DFT results

Task: estimate the PBEsol result for rock-salt SnSe (Fm-3m).
Answer: lattice constant a 5.938 Å, mass density 6.272 g/cm3, mean nearest-neighbour distance 2.969 Å, distance from tin to the closest atom in its first coordination shell 2.969 Å and largest Sn–ligand distance in the first coordination shell 2.969 Å
In experiments on it, a = 5.99 Å (NaCl type, 298 K). In experiments on SnSe (Pnma), the density is 6.18 g/cm³ (theoretical (fully dense) density).

Q: What does LDA give for In4PBi3 (Amm2, #38) (under uniaxial strain of +0.5% in the [010] direction)?
A: The lattice constant a is 4.357 Å, the lattice constant b is 10.92 Å, the c is 8.834 Å, the mass density is 8.824 g/cm3, the mean nearest-neighbour distance is 2.865 Å and the distance from phosphorus to the closest atom in its first coordination shell is 2.676 Å.

Task: estimate the PBE+D3(BJ) result for LiICl2 (R-3m, #166) (under 1.5 GPa).
Answer: lattice constant a 6.311 Å, c 9.592 Å, mass density 3.083 g/cm3, mean nearest-neighbour distance 2.329 Å, distance from lithium to the closest atom in its first coordination shell 2.261 Å and largest Li–ligand distance in the first coordination shell 2.261 Å

Q: What does r2SCAN give for AcH2 (Fm-3m) (-2.25% uniaxial strain along [111])?
A: The lattice constant a is 5.891 Å, the mass density is 7.447 g/cm3, the mean nearest-neighbour distance is 2.533 Å, the distance from actinium to the closest atom in its first coordination shell is 2.533 Å, the largest Ac–ligand distance in the first coordination shell is 2.557 Å and the mean transverse normal strain is 0.388 %.
When unstrained AcH2 (CaF2 type, Fm-3m) is measured, a = 5.67 Å (composition AcH2+x, x not established, X-ray diffraction). When unstrained AcH2 (fcc, Fm-3m) is measured, the density is 8.35 g/cm³.

Q: What does PBEsol give for Ba2YNbO6 (Fm-3m) (-2% biaxial strain in the (111) plane)?
A: The lattice constant a is 8.349 Å, the mass density is 6.312 g/cm3, the mean nearest-neighbour distance is 2.186 Å, the distance from barium to the closest atom in its first coordination shell is 2.914 Å, the largest Ba–ligand distance in the first coordination shell is 3.050 Å and the lattice strain Δd/d_0 of the (111) planes is 1.907 %.
As measured, unstrained Ba2YNbO6 (Fm-3m) has a = 8.441 Å (X-ray powder diffraction). As measured, unstrained Ba2YNbO6 (Fm-3m) has a density of 6.11 g/cm³.

Q: What does PBEsol give for Nb4TaN5 (P-6m2) (-2% uniaxial strain along [0001])?
A: The lattice constant a is 2.943 Å, the c is 14.01 Å, the mass density is 9.835 g/cm3, the mean nearest-neighbour distance is 2.201 Å, the distance from nitrogen to the closest atom in its first coordination shell is 2.200 Å and the largest N–ligand distance in the first coordination shell is 2.208 Å.

Task: estimate the PBEsol result for SnGe2Si3N8 (C2/m, #12) (under uniaxial strain of +3.6% in the [100] direction).
Answer: lattice constant a 10.31 Å, lattice constant b 5.681 Å, c 5.791 Å, mass density 5.540 g/cm3, mean nearest-neighbour distance 1.868 Å and distance from silicon to the closest atom in its first coordination shell 1.802 Å

Task: estimate the PBE result for GaAuTe2 (R-3m, #166) (under 4 GPa).
Answer: lattice constant a 4.074 Å, c 19.64 Å, mass density 9.190 g/cm3, mean nearest-neighbour distance 2.862 Å, distance from gold to the closest atom in its first coordination shell 2.864 Å and largest Au–ligand distance in the first coordination shell 2.867 Å

Task: estimate the PBE result for Cu3CdO4 (P3m1, #156).
Answer: lattice constant a 3.275 Å, c 11.09 Å, mass density 5.916 g/cm3 and mean nearest-neighbour distance 1.989 Å

Q: What does PBE+D3(BJ) give for PdNb2S3Se3 (Cm) (+1.6% uniaxial strain along [010])?
A: The lattice constant a is 11.95 Å, the lattice constant b is 3.332 Å, the c is 10.04 Å, the mass density is 5.758 g/cm3, the mean nearest-neighbour distance is 2.460 Å and the distance from selenium to the closest atom in its first coordination shell is 2.449 Å.

Task: estimate the PBE+U result for Zn4PdRu12Eu6 (Im-3m, #229).
Answer: lattice constant a 9.530 Å

Task: estimate the PBE result for HoMnB4 (Pbam).
Answer: lattice constant a 5.890 Å, lattice constant b 11.39 Å and c 3.392 Å

Q: What does PBEsol give for Ti2NbZrSi4 (Pmmm, #47)?
A: The lattice constant a is 3.635 Å, the lattice constant b is 4.433 Å, the c is 7.612 Å, the mass density is 5.310 g/cm3 and the mean nearest-neighbour distance is 2.614 Å.

Q: What does PBEsol give for wurtzite beryllium oxide?
A: The lattice constant a is 2.696 Å, the c is 4.378 Å, the mass density is 3.014 g/cm3, the mean nearest-neighbour distance is 1.646 Å, the distance from beryllium to the closest atom in its first coordination shell is 1.646 Å and the largest Be–ligand distance in the first coordination shell is 1.654 Å.
Experiment gives it a = 2.69, c = 4.37 Å (hexagonal) and a density of 3000 kg/m³ (300 K).

Q: What does PBEsol give for ZrHfC2O8 (I-4m2, #119) (under 1.5 GPa)?
A: The lattice constant a is 6.367 Å, the c is 5.433 Å, the mass density is 6.359 g/cm3, the mean nearest-neighbour distance is 1.520 Å, the distance from oxygen to the closest atom in its first coordination shell is 1.396 Å and the largest O–ligand distance in the first coordination shell is 1.396 Å.

Q: What does PBEsol give for AlAgCoTi (P4mm, #99)?
A: The lattice constant a is 2.840 Å, the c is 6.946 Å, the mass density is 7.163 g/cm3, the mean nearest-neighbour distance is 2.546 Å, the distance from aluminum to the closest atom in its first coordination shell is 2.457 Å and the largest Al–ligand distance in the first coordination shell is 2.937 Å.

Q: What does PBE+U give for MnTeO3 (Pnma)?
A: The lattice constant a is 6.210 Å, the lattice constant b is 7.882 Å and the c is 5.505 Å.

Q: What does PBE give for Nb2Ag2O3Se3 (R3, #146) (under 4 GPa)?
A: The lattice constant a is 6.225 Å, the c is 15.45 Å, the mass density is 6.596 g/cm3, the mean nearest-neighbour distance is 2.246 Å, the distance from niobium to the closest atom in its first coordination shell is 1.943 Å and the largest Nb–ligand distance in the first coordination shell is 1.949 Å.

Task: estimate the PBE+U result for FeMn4Li3O8 (P-1, #2).
Answer: lattice constant a 5.984 Å, lattice constant b 5.987 Å and c 6.123 Å

Q: What does PBEsol give for TbCuIn (P-62m)?
A: The lattice constant a is 7.353 Å, the c is 3.927 Å, the mass density is 9.137 g/cm3, the mean nearest-neighbour distance is 2.810 Å, the distance from indium to the closest atom in its first coordination shell is 2.703 Å and the largest In–ligand distance in the first coordination shell is 3.298 Å.

Q: What does PBEsol give for scandium monogermanide (ScGe) (Cmcm, #63) (under biaxial strain of -0.5% in the (100) plane)?
A: The lattice constant a is 3.985 Å, the lattice constant b is 9.958 Å, the c is 3.723 Å, the mass density is 5.286 g/cm3, the mean nearest-neighbour distance is 2.655 Å and the distance from scandium to the closest atom in its first coordination shell is 2.724 Å.
Experiment gives ScGe (Cmcm) a = 4.007, b = 10.06, c = 3.762 Å (powder, diffraction, on the paper's own axes).

Q: What does PBE give for Fe3MgB2 (P6_422, #181)?
A: The lattice constant a is 4.925 Å and the c is 8.864 Å.

Task: estimate the PBEsol result for rutile SnO2 (P42/mnm).
Answer: lattice constant a 4.777 Å, c 3.221 Å, mass density 6.807 g/cm3 and mean nearest-neighbour distance 2.070 Å
In experiments on SnO2 (P42/mnm), a = 4.737, c = 3.186 Å (rutile, low temperature) and the density is 7 g/cm³ (288 to 298 K).

Q: What does PBE give for Ni6GeSi (P4/mmm, #123) (under uniaxial strain of +2% in the [001] direction)?
A: The lattice constant a is 3.520 Å, the c is 7.228 Å, the mass density is 8.397 g/cm3, the mean nearest-neighbour distance is 2.486 Å, the distance from silicon to the closest atom in its first coordination shell is 2.485 Å and the largest Si–ligand distance in the first coordination shell is 2.489 Å.

Task: estimate the r2SCAN+rVV10 result for Si5C7 (Amm2, #38) (under 0.5 GPa).
Answer: lattice constant a 6.697 Å, lattice constant b 2.847 Å, c 16.43 Å, mass density 2.380 g/cm3, mean nearest-neighbour distance 1.605 Å and distance from carbon to the closest atom in its first coordination shell 1.453 Å

Task: estimate the PBEsol result for Au2O3I (R-3m) (at 4 GPa).
Answer: lattice constant a 6.543 Å, c 15.63 Å, mass density 9.783 g/cm3, mean nearest-neighbour distance 2.174 Å, distance from oxygen to the closest atom in its first coordination shell 2.015 Å and largest O–ligand distance in the first coordination shell 2.242 Å

Q: What does PBE give for GaIn3Li4Se8 (R3m, #160)?
A: The lattice constant a is 8.364 Å, the c is 20.84 Å, the mass density is 4.237 g/cm3 and the mean nearest-neighbour distance is 2.489 Å.

Q: What does PBE give for NbTaLi2S6 (R3, #146)?
A: The lattice constant a is 6.323 Å, the c is 16.91 Å, the mass density is 4.085 g/cm3 and the mean nearest-neighbour distance is 2.376 Å.

Task: estimate the LDA result for Al4GaAs5 (Imm2, #44).
Answer: lattice constant a 3.991 Å, lattice constant b 19.94 Å, c 5.634 Å, mass density 4.091 g/cm3, mean nearest-neighbour distance 2.440 Å and distance from aluminum to the closest atom in its first coordination shell 2.442 Å

Task: estimate the PBE+D3(BJ) result for Sn2TiSe6 (R-3, #148).
Answer: lattice constant a 6.575 Å, c 17.23 Å, mass density 5.861 g/cm3, mean nearest-neighbour distance 2.617 Å, distance from tin to the closest atom in its first coordination shell 2.727 Å and largest Sn–ligand distance in the first coordination shell 2.727 Å

Q: What does PBEsol give for hexagonal WO3 (P6/mmm) (+2% uniaxial strain along [1-100])?
A: The lattice constant a is 7.511 Å, the c is 3.805 Å, the mass density is 6.289 g/cm3, the mean nearest-neighbour distance is 1.910 Å, the distance from oxygen to the closest atom in its first coordination shell is 1.901 Å and the largest O–ligand distance in the first coordination shell is 1.929 Å.
Measurements on unstrained WO3 (P21/c) find a density of 7.16 g/cm³ (specific gravity). Measurements on unstrained WO3 (P6/mmm) find a = 7.298, c = 3.899 Å (diffraction).

Q: What does PBE+U give for PbCr2O4 (Ama2)?
A: The lattice constant a is 8.512 Å, the lattice constant b is 10.49 Å and the c is 5.244 Å.